Formula & Space group & System & Method & Remark & Result & experimental value \\
\hline
Pb2SSe & P4/nmm & - & WC & doubtful: the gap is so narrow that the bands may be inverted & mean electron mass 0.12 electron masses & - \\
monoclinic Ba₃Al₂TiO₈ & Cm & +1% (001) biaxial strain, out-of-plane dimension fixed & MACE-MPA-0 (machine-learned potential) & - & energy relative to the unstrained cell 1.292 meV/atom; mean in-plane stress, positive in tension 1.285 GPa & - \\
In₆TeS₅ & - & 2D sheet, +1.5% uniaxial strain along the shortest lattice vector, other dimensions fixed & DFT-PBEsol & doubtful & electron affinity 4.53 eV & - \\
tetragonal diindium pentatelluride (In₂Te₅) & I4/m & - & DFT-PBE & - & bulk modulus 12 GPa & - \\
trigonal Ge₇C & P3m1 & - & SCAN & - & density of states within about 0.2 eV of the Fermi level 0.058 states/eV per atom & - \\
Hf3Ge3N8 & Imm2 & - & DFT-PBE & - & volume 12.2 Å³ per atom & - \\
cubic lithium hydride (LiH) & Fm3̄m & - & rev-vdW-DF2 & - & volume 8.0 Å³ per atom & volume 8.16 Å³/atom (diffraction) \\
orthorhombic CoNiCuAl₃ & Amm2 & - & DFT-r2SCAN & - & energy of formation -0.49 eV per atom & - \\
rhombohedral SrZrPt₂Bi₂ & R3m & biaxially strained by +2.25% in the (0001) plane & DFT-PBEsol & doubtful & density of states within about 0.2 eV of the Fermi level 0.101 states/eV per atom & - \\
tetragonal CsFe₂F₇ & I4/mcm & - & PBE+U & - & largest spin moment on one atom 4.410 μB & - \\
monoclinic PtPd₂NiSi₄ & Pm & biaxially strained by -0.75% in the (001) plane & MACE-MPA-0 (machine-learned potential) & - & volume 14.1 Å³ per atom & - \\
monoclinic Bi₃InSeTe₅ & Cm & - & DFT-r2SCAN & - & mean electron mass 0.27 electron masses & - \\
orthorhombic Ti₂HfVSi₈ & C222 & - & DFT-PBE & - & energy of formation -0.50 eV per atom & - \\
tetragonal Na₃In & I4/mmm & at 6 gigapascals & DFT-PBEsol & - & volume 22.6 Å³ per atom & - \\
ε-dititanium nitride & P4₂/mnm & biaxially strained by -0.8% in the (001) plane & GFN1-xTB (tight binding) & - & energy relative to the unstrained cell 1.271 meV/atom; mean in-plane stress, positive in tension -2.210 GPa & - \\
rock-salt lithium chloride & Fm3̄m & biaxially strained by +1.6% in the (110) plane & rSCAN & - & mean electron mass 0.47 electron masses & - \\